GGA-PBEsol run on NiAs-type IrSn finished: Debye characteristic temperature from elastic data = 263.0 K
HISS run on Sr₂Sc (R3̄m, No. 166) finished: Debye characteristic temperature from elastic data = 147.0 K
DFT-LDA run on SrLi2S2 (P-3m1) finished: Debye characteristic temperature from elastic data = 431.2 K
HSE run on Cs₂AuF (R3̄m, No. 166) finished: Debye characteristic temperature from elastic data = 99.32 K
GGA-PBEsol run on TiSiC2 (P63mc) finished: Debye characteristic temperature from elastic data = 679.8 K
GGA-PBEsol run on Ta₂WVC₄ (Cmmm, No. 65) finished: Debye characteristic temperature from elastic data = 631.4 K
GGA-PBEsol run on Ba2LaAsO6 (C2/m) finished: Debye characteristic temperature from elastic data = 416.1 K
GGA-PBEsol run on ZrSnO4 (P21/c) finished: Debye characteristic temperature from elastic data = 547.4 K
PET-OMat-S (machine-learned potential) run on Co₂Pd₅Pt (I4/mmm, No. 139) finished: Debye characteristic temperature from elastic data = 321.6 K
GAM run on Ba₄P₂ClBr (P2/m, No. 10) finished: Debye characteristic temperature from elastic data = 193.0 K
DFT-LDA run on PbCdSTe (R3m, No. 160) finished: Debye characteristic temperature from elastic data = 135.9 K
PET-MAD-S 1.6 (machine-learned potential) run on RuPt₃Cu₂Al₆ (I4mm, No. 107) finished: Debye characteristic temperature from elastic data = 339.0 K
MACE-MPA-0 (machine-learned potential) run on HgBe₃S₂Se₂ (Cmm2, No. 35) finished: Debye characteristic temperature from elastic data = 329.4 K
GGA-PBEsol run on CsLaTe₂ (P6₃/mmc, No. 194) finished: Debye characteristic temperature from elastic data = 156.5 K
MACE-MPA-0 (machine-learned potential) run on Ga₄SeSTe₄ (P1, No. 1) finished: Debye characteristic temperature from elastic data = 186.8 K
GGA-PBEsol run on BaIn₂O₄ (P2₁/m, No. 11) finished: Debye characteristic temperature from elastic data = 336.2 K
PET-OMAD-S (machine-learned potential) run on NiAs-type NiS finished: Debye characteristic temperature from elastic data = 263.6 K [experiment: Debye temperature 373 K (calorimetric, low-temperature heat capacity)]
r²SCAN run on YSi (P2₁/m, No. 11) finished: Debye characteristic temperature from elastic data = 467.9 K
GGA-PBEsol run on BaLu3 (P4/mmm) finished: Debye characteristic temperature from elastic data = 151.4 K
GGA-PBEsol run on V₂Al₃ (C2/m, No. 12) finished: Debye characteristic temperature from elastic data = 623.2 K
GGA-PBEsol run on Mg₂InPN₄ (Pmn2₁, No. 31) finished: Debye characteristic temperature from elastic data = 611.4 K
HSE run on Ni2AuAl (P4/mmm) finished: Debye characteristic temperature from elastic data = 402.4 K
PET-MAD-S 1.6 (machine-learned potential) run on GaAlBNAs2 (Cm) finished: Debye characteristic temperature from elastic data = 467.4 K
GGA-PBEsol run on ZrAgZn2 (F-43m) finished: Debye characteristic temperature from elastic data = 248.3 K